Calculated properties

Calculations on tetragonal ordered Ta0.5Nb0.5Ru3 in P4/mmm (+0.75% strain applied along the [100] axis) with PET-OMat-S (machine-learned potential) yield a volume of 14.8 Å³/atom. With PBEsol+D3(BJ), we obtain for orthorhombic In2Ga2PAs2Sb in Pmm2 (-0.8% strain applied along the [001] axis) a volume of 25.3 Å³/atom. Calculations on triclinic In2Al2As2SbP in P1 (P1 atomic arrangement with 67% mixed pairs) with DFT (PBE) yield a volume of 27.1 Å³/atom. Calculations on NaZn2Ge2 in I4/mmm (at 0.5 GPa) with DFT (PBE) yield a volume of 19.5 Å³/atom. Calculations on hexagonal MoReS4 in P-6m2 with PBE+D3(BJ) yield a volume of 17.0 Å³/atom. With CHGNet 0.3.0 (machine-learned potential), we obtain for hexagonal ordered Co2Ge0.5Si0.5 in P-6m2 a volume of 11.1 Å³/atom. With PET-OMat-S (machine-learned potential), we obtain for rutile HfO2 ((001) biaxial strain, ε = +1.5%) a volume of 13.0 Å³/atom. In the lab, unstrained HfO2 (P21/c) shows a volume of 11.53 Å³/atom (diffraction). With PBE+D3(BJ), we obtain for trigonal ordered Zr0.5Ti0.5S2 in P-3m1 ((0001) biaxial strain, ε = +3%) a volume of 20.8 Å³/atom.